1. KInO2 (P63/mmc), -1% biaxial strain in the (11-20) plane: r2SCAN+D4 energy relative to the unstrained structure 1.784 meV per atom, mean biaxial stress (tension positive) -2.015 GPa
2. TaCr2Mn (F-43m), +2.4% biaxial strain in the (111) plane, other dimensions held: r2SCAN density of states N(E) averaged over approximately E_F ± 0.2 eV 0.510 states/eV per atom, mean carrier speed at the Fermi energy 2.450 10⁵ m/s, energy relative to the unstrained structure 24.36 meV per atom, mean biaxial stress (tension positive) 12.06 GPa
3. AlGa3P2Sb2 (C2): LDA (remark: doubtful: it includes the strain energy of another functional's geometry) formation energy referenced to the I-42d phases of Al2PSb and Ga2PSb 3.113 meV per atom
4. K3NaAg2Te3 (Amm2): PBEsol heat of formation -0.7 eV atom⁻¹
5. Mn2FeSn (F-43m): SCAN magnetic moment per atom 2.3 μB per atom; vs measured: Mn2FeSn (alloy, P63/mmc): saturation moment per atom = 1.045 μB (5 K, neutron powder diffraction)
6. GaAlB2As4 (Cm), on the lattice of GaAlB2P4: r2SCAN (remark: without LO-TO splitting) highest-frequency Γ mode without LO–TO splitting 738 cm-1
7. Lu5TlWO12 (P1): r2SCAN+D3(BJ) (remark: doubtful: it includes the strain energy of another functional's geometry) heat of formation -3.2 eV atom⁻¹
8. WTa2S5Te (P3m1): rVV10 calculated density 7.495 g/cm3, mean NN distance 2.519 Å, lattice parameter a 3.361 Å, c-axis lattice parameter 18.88 Å, mean distance between the tantalum site and the 6 closest atoms 2.573 Å
9. LaCuGaAl2 (Imm2): HSE06 density of states N(E) averaged over approximately E_F ± 0.2 eV 0.228 states/eV per atom
10. Ba2Ga4SeS3Te4 (Pm): r2SCAN atomic volume 32 Å^3/atom
11. Ru2GeGa (P4/mmm): r2SCAN density of states N(E) averaged over approximately E_F ± 0.2 eV 0.530 states/eV per atom, mean carrier speed at the Fermi energy 4.944 10⁵ m/s, ħω_p (directional average) 7.073 eV, free-carrier plasma energy in the ab plane 7.101 eV, ω_p ∥ c 7.017 eV, ⟨ρλ⟩ (orientational average) 8.667 10⁻¹⁶ Ω m²
12. HfIn2 (P4/mmm): RPA@r2SCAN heat of formation -0.1 eV atom⁻¹
13. γ''-NbNi3 (I4/mmm), +0.5% uniaxial strain along [110]: PET-OMat-S (machine-learned potential) atomic volume 12 Å^3/atom; vs measured: unstrained NbNi3 (I4/mmm): volume = 12.14 Å³/atom (diffraction)
14. Sn4TiS4Se6 (P3m1), at 2 GPa: HSE06+D3(BJ) atomic volume 22 Å^3/atom
15. In4BiSb2Se (I-42m), +1% biaxial strain in the (100) plane: HSE06 computed energy gap 0.0 eV
16. Ac2SeSBr2 (P-4m2), +1.5% biaxial strain in the (001) plane: r2SCAN+D3(BJ) atomic volume 33 Å^3/atom